First-principles data

Compound, Space group, Case, Theory, Remark, Result, experiment
TiPtS3Te, "P3m1, no. 156", -, rVV10, -, elastic constant C33 40.44 GPa; elastic constant C44 10.30 GPa; Poisson's ratio (Hill average) 0.278, -
Hf2InN, "R3m, no. 160", -, DFT (PBEsol), -, volume 16.4 Å³/atom, -
Nb3Au, Pm-3n, +1% biaxial strain in the (110) plane, HISS, -, volume 17.8 Å³/atom, unstrained Nb3Au (Pm-3n): volume 17.56 Å³/atom (diffraction)
La2GaFeO6, "R-3, no. 148", -, r2SCAN meta-GGA, not the ground state, lowest optical phonon at the zone centre (negative if imaginary) 24.59 cm⁻¹, -
Pt2Rh3Au4, "Fmm2, no. 42", -, BEEF-vdW, -, spin polarisation near the Fermi level -24.23 %; largest spin moment on one atom 0.812 μB; energy of mixing from Pt5Au4 and Rh5Au4 in the I4/mmm structure -0.029 meV/atom, -
In2MnHgF6, "Fm-3m, no. 225", -, MACE-MPA-0 (machine-learned potential), without LO-TO splitting, highest zone-center phonon frequency 414 cm-1, -
La3SnO, Pm-3m, -, AM05, -, lowest optical phonon at the zone centre (negative if imaginary) 94.87 cm⁻¹, -
TiCrNiAl, "F-43m, no. 216", "+2.4% uniaxial strain along [001], other dimensions held", r2SCAN meta-GGA, -, lowest optical phonon at the zone centre (negative if imaginary) 130.9 cm⁻¹, -
Y2CuAl, "Fm-3m, no. 225", -, DFT-LDA, without LO-TO splitting, highest zone-center phonon frequency 257 cm-1, -
Rb2HfCl6, "P-3m1, no. 164", -, r2SCAN meta-GGA, -, formation energy -2.29 eV/atom, -
ordered Ba2Sb0.5P0.5, "Cmcm, no. 63", -, DFT-LDA, doubtful: it includes the strain energy of another functional's geometry, energy of mixing from Ba2Sb and Ba2P in the I4/mmm structure 29.11 meV/atom, -
Ba2SrNSb, "P4/mmm, no. 123", on the lattice of Ba2SrNBi, DFT (PBEsol), -, lowest optical phonon at the zone centre (negative if imaginary) -66.10 cm⁻¹, -
SrMg4S5, "C2/m, no. 12", -, DFT-LDA, doubtful: it includes the strain energy of another functional's geometry, formation energy -1.68 eV/atom, -
MgSeO4, I-4, -, HSE06 hybrid DFT, -, computed band gap 6.20 eV, -
HfTiVN3, "P3m1, no. 156", -, DFT (PBEsol), -, volume 9.7 Å³/atom, -
BaZn2SiGe, "Imm2, no. 44", -, DFT (PBEsol), -, lowest optical phonon at the zone centre (negative if imaginary) 39.94 cm⁻¹; electron-phonon coupling constant λ 0.425; electrons' mean free path at 300 K 7.264 nm, -
SrN3I, "P21/m, no. 11", -, DFT (PBEsol), -, shear modulus (Hill average) 18.20 GPa; Young's modulus (Hill average) 46.56 GPa; Poisson's ratio (Hill average) 0.279; longitudinal speed of sound in a polycrystal 3.712 km/s; transverse speed of sound in a polycrystal 2.055 km/s, -
CsLi2VO4, "I-42m, no. 121", -, LMBJ, doubtful, hole mass (harmonic mean over directions) 1.681 m_e, -
Mo2MnVPt4, "Cmmm, no. 65", -, r2SCAN meta-GGA, doubtful, density of states within about 0.2 eV of the Fermi level 0.632 states/eV per atom; spin polarisation near the Fermi level -5.02 %; largest spin moment on one atom 3.687 μB, -
La4Au2Zn3Ag3, "Fmm2, no. 42", -, r2SCAN meta-GGA, -, mean distance from Zn to its 3 nearest neighbours 2.668 Å, -
Sr2Ir2AlSi, "P4mm, no. 99", -1.5% biaxial strain in the (001) plane, HSE12, -, volume 24.0 Å³/atom, -
MnCu2Al Heusler alloy, Fm-3m, -, DFT (PBEsol), -, lowest optical phonon at the zone centre (negative if imaginary) 157.6 cm⁻¹, -
ZnInGaSe4, I-4, -, r2SCAN meta-GGA, -, volume 25.7 Å³/atom, -
Zr2InAl, P4/mmm, -, PET-MAD-S 1.6 (machine-learned potential), -, lowest optical phonon at the zone centre (negative if imaginary) 99.42 cm⁻¹, -